First-principles data

Q: What does GGA-PBEsol give for MgLaScIn (F-43m)?
A: The calculated Eg is 0.00 eV.

Task: estimate the HISS result for LaCeIr2Ga6 (Amm2) (+2% biaxial (001) strain at constant perpendicular cell length).
Answer: calculated Eg 0.00 eV

Q: What does HSE give for In2AlN3 (P3m1) (-3% biaxial strain in the (0001) plane)?
A: The calculated Eg is 1.29 eV.

Task: estimate the SG4 result for Ti2PtNiCu2Al2 (P-4m2).
Answer: calculated Eg 0.00 eV

Q: What does optB86b-vdW give for ZrV3B4 (Pmm2) (lattice fixed to that of ZrTa3B4)?
A: The calculated Eg is 0.00 eV.

Task: estimate the SCAN0 result for Sr2AlBiO6 (I4/m).
Answer: calculated Eg 3.57 eV

Task: estimate the OFR2 result for YNi4Sn (Cmmm).
Answer: calculated Eg 0.00 eV

Q: What does HSE give for LaMg6Al2 (P4/mmm)?
A: The calculated Eg is 0.00 eV.

Task: estimate the GW (G0W0@HSE06) result for Al7P2As2Sb3 (I-4m2).
Answer: calculated Eg 1.69 eV

Q: What does HSE give for TiBiS2 (P-6m2) (lattice fixed to that of TiBiSe2)?
A: The calculated Eg is 0.00 eV.

Task: estimate the HSE result for BaLaSi2Ge2 (P-3m1) (on the lattice of BaLaAl2Ge2).
Answer: calculated Eg 0.00 eV

Q: What does rSCAN give for FeV (Pm-3m) (-3% biaxial strain in the (001) plane) (remark: doubtful)?
A: The calculated Eg is 0.00 eV.

Task: estimate the PBEsol+D3(BJ) result for TeSe2 (C2/m) ((100) biaxial strain, ε = -1.5%).
Answer: calculated Eg 0.25 eV

Task: estimate the HSE result for Ti2Ni2GeSi (R3m) (lattice fixed to that of Ti2Pt2GeSi).
Answer: calculated Eg 0.73 eV

Task: estimate the MN15-L result for K2PbSeSO8 (R3m).
Answer: calculated Eg 5.05 eV

Task: estimate the HSEsol result for scandium orthoniobate (Cmc21).
Answer: calculated Eg 4.56 eV
Experimentally, ScNbO4 (monoclinic wolframite-type, P2/c) has a band gap of 4.8 eV (powder, UV-vis diffuse reflectance).